{"compound": "GeC (germanium carbide)", "space_group": "No. 194", "method": "rev-vdW-DF2", "atomic volume [Å3/atom]": 16.2}
{"compound": "LiIn", "space_group": "No. 221", "experiment": "LiIn (Fd-3m): volume 19.53 Å³/atom (diffraction)", "method": "MACE-MPA-0 (machine-learned potential)", "atomic volume [Å3/atom]": 19.5}
{"compound": "YNi2Si2", "space_group": "No. 139", "system": "-0.8% [100] uniaxial strain", "experiment": "unstrained YNi2Si2 (I4/mmm): volume 14.97 Å³/atom (diffraction)", "method": "DFT (PBEsol)", "atomic volume [Å3/atom]": 14.5}
{"compound": "Ni4Hg3Sn3", "space_group": "No. 10", "method": "DFT (LDA)", "atomic volume [Å3/atom]": 16.9}
{"compound": "matlockite-type CaFI", "space_group": "P4/nmm", "method": "DFT (PBE)", "atomic volume [Å3/atom]": 26.7}
{"compound": "TiTaSiGe", "space_group": "Pmmm", "system": "+2.25% biaxial strain in the (001) plane", "method": "DFT (PBEsol)", "atomic volume [Å3/atom]": 15.8}
{"compound": "HfSi4CGe4", "space_group": "No. 160", "system": "under 7.5 GPa", "method": "DFT (r2SCAN)", "atomic volume [Å3/atom]": 17.8}
{"compound": "MnFeO2", "space_group": "No. 141", "method": "MACE-MPA-0 (machine-learned potential)", "remark": "doubtful: it relaxed to a cell whose proportions differ from the given one's by over 8%", "atomic volume [Å3/atom]": 11.5}